{"compound": "monoclinic NbSe₂", "space_group": "No. 8", "method": "optB88-vdW", "density of electronic states g(E) within roughly 0.4 eV on either side of the Fermi level [states/eV per atom]": 0.739}
{"compound": "tetragonal Ga₂GeTe", "space_group": "No. 122", "system": "(1 1 0) slab, 16.8 Å film", "method": "WC", "conduction band minimum below the vacuum level [eV]": 3.93}
{"compound": "tetragonal LaRh₂P₂", "space_group": "No. 129", "system": "(1 0 0) slab, 8.3 Å film", "method": "HSE06", "density of electronic states g(E) within roughly 0.2 eV on either side of the Fermi level [states/eV per atom]": 0.250}
{"compound": "rhombohedral Fe₃Pt", "space_group": "No. 166", "experiment": "Fe3Pt (Pm-3m): volume = 14.49 Å³/atom (diffraction)", "method": "MEAM (force field)", "average volume per atom [Å3/atom]": 12.7}
{"compound": "monoclinic KLaSiSe₄", "space_group": "No. 4", "method": "sX-LDA", "theoretical width of the largest electronic gap close to E_F [eV]": 2.691, "theoretical ε(lowest unoccupied) − ε(highest occupied) [eV]": 2.691}
{"compound": "Cu7Al", "space_group": "Fm-3m", "system": "neutral Cu vacancy (next to 2 Al and 10 Cu), 32-atom cell", "method": "LDA", "density of electronic states g(E) within roughly 0.4 eV on either side of the Fermi level [states/eV per atom]": 0.291}
{"compound": "tetragonal TaPt", "space_group": "No. 123", "system": "(1 1 0) slab, 5.9 Å film", "experiment": "bulk TaPt (phase not stated): band gap = 0 eV (a metal, no gap)", "method": "HSE06", "theoretical bandgap energy [eV]": 0.00}
{"compound": "tetragonal Ta₂AgPd₃Cu₂", "space_group": "No. 139", "method": "r2SCAN", "density of electronic states g(E) within roughly 0.4 eV on either side of the Fermi level [states/eV per atom]": 0.512}
{"compound": "rhombohedral CsO₃Br", "space_group": "No. 160", "method": "HSE06", "theoretical width of the largest electronic gap close to E_F [eV]": 5.929, "theoretical ε(lowest unoccupied) − ε(highest occupied) [eV]": 5.929}
{"compound": "Ti2NiAu", "space_group": "P4mm", "system": "(110) surface, 8.9 Å film", "method": "r2SCAN", "work function Φ [eV]": 4.42}
{"compound": "triclinic Ag₃Br₂Cl₂", "space_group": "No. 2", "system": "(1 0 0) slab, 7.8 Å film", "method": "r2SCAN+SOC", "conduction band minimum below the vacuum level [eV]": 6.31}
{"compound": "orthorhombic MnFe₄Ni", "space_group": "No. 38", "system": "(0 1 0) slab, 5.7 Å film", "method": "PBEsol", "density of electronic states g(E) within roughly 0.2 eV on either side of the Fermi level [states/eV per atom]": 1.245, "spin polarization around the Fermi energy [%]": -18.24, "largest single-site spin moment (m_max) [Bohr magnetons]": 3.791}
{"compound": "L12 AgCu₃", "method": "MACE-MPA-0 (machine-learned potential)", "K_0 [GPa]": 117}
{"compound": "orthorhombic K₂Ni₃Se₄", "space_group": "No. 70", "system": "(0 1 0) slab, 7.8 Å film", "method": "r2SCAN+rVV10", "remark": "doubtful: it includes the strain energy of another functional's geometry", "surface formation energy [J/m²]": 0.92}
{"compound": "YNiSiN", "system": "slab cut parallel to the (100) plane, about 7 Å thick (on the ordered crystal's own axes), with Cu for the outermost Ni", "method": "PBEsol", "density of electronic states g(E) within roughly 0.2 eV on either side of the Fermi level [states/eV per atom]": 0.476, "spin polarization around the Fermi energy [%]": -0.17, "largest single-site spin moment (m_max) [Bohr magnetons]": 0.038}
{"compound": "YRhZn4", "space_group": "F-43m", "system": "Hf substituting for Y, 1 in 4", "method": "HSE06", "remark": "doubtful: it includes the strain energy of another functional's geometry", "energy of substitution [eV]": 1.23}